Simulation summary

Compound  Symmetry  System  Method  V/N [Å³/atom]  experiment
Ca2Co3Au  R-3m, no. 166  -  r²SCAN+rVV10  16.9  -
scheelite-type calcium molybdenum oxide  -  P = 4 GPa  GGA-PBEsol  12.2  CaMoO4 (I41/a) at ambient pressure: volume 12.99 Å³/atom (298 K, diffraction)
Mg2ScWO6  R3, no. 146  R3 ordering, 75% unlike pairs  r²SCAN  10.9  -
Hf2Ti4NiSb  Pm, no. 6  -  SG4  17.2  -
CsOsBr6  R-3m, no. 166  P = 1 GPa  MACE-MPA-0 (machine-learned potential)  35.7  -
LaNbS4  I41/a, no. 88  -  DFT-LDA  23.3  -
Co4Pd3Ni3  P3m1, no. 156  -  GGA-PBEsol  11.9  -
YCuO3  R-3c, no. 167  (0001) plane strained biaxially by +1.6%  r²SCAN  10.8  -